DFT results

Calculations on CuAu-type PtNi (FM spin arrangement) with RPBE yield a formation enthalpy of -0.1 eV/atom. Experimentally, Pt0.5Ni0.5 (alloy, Fm-3m) has a formation enthalpy of -9.264 kJ/mol, or -0.09601 eV/atom (298 K, solid solution, from solid Pt and Ni).

With GGA-PBE, we obtain for Si₃Ge₂Sn in Imm2 (biaxially strained by -1% in the (001) plane) an average volume per atom of 24 Å^3/atom.

With GGA-PBE, we obtain for Bi₂Sn₂Pb₄O₁₃ in Imm2 an electron effective mass of 0.41 m0.

With HSE06+D3(BJ), we obtain for cubic perovskite AlBiO3 in Pm-3m a calculated bandgap of 2.7 eV.

With CHGNet 0.3.0 (machine-learned potential), we obtain for TiTaNbC3 in I4mm (+1.6% biaxial strain in the (001) plane, other dimensions held) a strain energy E_s of 11.07 meV per atom and an average in-plane stress (σ_xx + σ_yy)/2 (tensile > 0) of 9.584 GPa.

Calculations on CuLuSbI in P3m1 with revPBE yield a calculated E_g (direct) of 0.205 eV.

Calculations on VTi₃O₆ in R3 with r²SCAN yield a largest on-site spin moment of 1.950 μB.

With rVV10, we obtain for NbCrS₄ in P6̄m2 (under 2 GPa) (remark: doubtful) a relative volume variation of -3.764 %.

With PET-MAD-S 1.6 (machine-learned potential), we obtain for AlGaNAs in P3m1 (biaxially strained by -1.6% in the (0001) plane) an average volume per atom of 16 Å^3/atom.

Calculations on TiPt₂IrSi₄ in Pm with revPBE (remark: doubtful: it includes the strain energy of another functional's geometry) yield a formation enthalpy of -0.6 eV/atom.

Calculations on ordered Cd₀.₅Zn₀.₅SnO₃ in R3 (uniaxially strained by -0.5% along [112̄0]) with HSE06@PBE yield a calculated bandgap of 3.0 eV.

With GGA-PBE, we obtain for ordered Ga₀.₅Al₀.₅Sb in Cm (uniaxially strained by -1.5% along [010]) a strain energy E_s of 1.792 meV per atom and a longitudinal stress in uniaxial tension (+) or compression (−) of -1.194 GPa.

With SevenNet-0 (machine-learned potential), we obtain for Ba2ZrSnO6 in P4/mmm (-1.2% biaxial strain in the (110) plane) a strain energy E_s of 4.131 meV per atom and an average in-plane stress (σ_xx + σ_yy)/2 (tensile > 0) of -3.747 GPa.

With PBE+D3(BJ), we obtain for rhombohedral WS₂ (remark: without LO-TO splitting) a highest optical phonon frequency at Γ of 431 1/cm. In the lab, WS2 (P63/mmc) shows a highest zone-centre phonon of 438 cm⁻¹ (at 300 K, by infrared reflectance, on a pressed pellet).

With GGA-PBEsol, we obtain for Fe3Co3Pt2 in Pmmm (+0.75% uniaxial strain along [100]) a unit-cell edge length a of 3.638 Å, a lattice constant b of 3.634 Å, a c lattice constant of 7.322 Å, a mass per unit volume of 12.60 g/cc, a mean nearest-neighbour distance of 2.552 Å and a minimum first-shell coordination distance d_min of Pt of 2.567 Å.

With LAK, we obtain for Ti₂HfBa₃O₉ in P4mm an electron effective mass of 0.77 m0.

With GGA-PBEsol, we obtain for ordered Mg₀.₂Cd₀.₆Zn₀.₂Te in Cm an electron effective mass of 0.09 m0.

Calculations on ordered Sc₀.₂₅Al₀.₇₅N in Pm with GGA-PBE yield an average distance from the Sc site to its 4 nearest neighbors of 2.071 Å.

With HSE, we obtain for ordered Cd₀.₅Zn₀.₅O in P4̄m2 a calculated E_g (direct) of 1.451 eV.

Calculations on YPb3 in Pm-3m with r²SCAN yield a bulk modulus of 55 GPa.

With GGA-PBEsol, we obtain for Sc3GaP4 in Cm a formation enthalpy of -0.7 eV/atom.

With GGA-PBEsol, we obtain for Zn2AsI in P-6m2 (at 2 GPa) an electronic density of states at the Fermi level N(E_F) of 0.204 states/eV per atom and a mean Fermi velocity ⟨v_F⟩ of 6.181 10⁵ m/s.

Calculations on zinc-blende GaN in F4̄3m (uniaxially strained by +0.75% along [001]) with MACE-MPA-0 (machine-learned potential) yield a strain energy E_s of 0.291 meV per atom and a longitudinal stress in uniaxial tension (+) or compression (−) of 1.079 GPa.

With GGA-PBE, we obtain for Bi₃N₅ in Imm2 a formation enthalpy of 1.5 eV/atom.

Calculations on NiCo₂Ti₃Si₃ in Amm2 (biaxially strained by +2.25% in the (001) plane) with GGA-PBE yield a distance from Ti to its farthest first-shell neighbor of 3.152 Å and an out-of-plane strain ε_⊥ for the (001) orientation of -1.642 %.

With GGA-PBEsol, we obtain for HfZrO4 in P-4m2 (+3.6% uniaxial strain along [001], other dimensions held) an ε(0) of 108. Measurements on Hf0.5Zr0.5O2 (alloy, Pca21) find a static permittivity of 33.66 (at 100 kHz, 12 nm ALD ferroelectric film between TiN electrodes, annealed at 500 °C, from butterfly-shaped voltage sweep, capacitance-voltage).

Calculations on In₃Mg in Pm3̄m with MACE-MPA-0 (machine-learned potential) (remark: without LO-TO splitting) yield a highest optical phonon frequency at Γ of 156 1/cm.

Calculations on CsCl-type AuCs (uniaxially strained by -1.2% along [001]) with GGA-PBE (remark: doubtful) yield an electron effective mass of 0.27 m0.

With r²SCAN, we obtain for MoW₆Ta in P2/m (biaxially strained by +2% in the (001) plane) a calculated bandgap of 0.0 eV.

Calculations on HfMgSi₂O₇ in C2 (+2.4% (010) biaxial strain, out-of-plane dimension fixed) with r²SCAN+D3(BJ)-ATM (remark: doubtful) yield a harmonic average of the effective mass of holes over crystal directions of 2.483 m0.

Calculations on ordered CsSn₀.₅Ge₀.₅I₃ in P4/m with PET-OMAD-S (machine-learned potential) yield a G_Hill of 9.06 GPa, a VRH Young's modulus of 23.32 GPa, a C11 of 28.34 GPa, a C12 of 18.08 GPa, a C13 of 6.97 GPa and a C33 of 43.41 GPa.

Calculations on Lu2ScTl9 in P-3m1 with PET-MAD-S 1.6 (machine-learned potential) yield a C44 of 9.42 GPa, a VRH Poisson's ratio of 0.398, a longitudinal sound speed in the polycrystalline material of 2.324 km s⁻¹, a polycrystalline transverse sound velocity of 0.957 km s⁻¹ and a θ_D from the mean sound velocity of 109.8 K.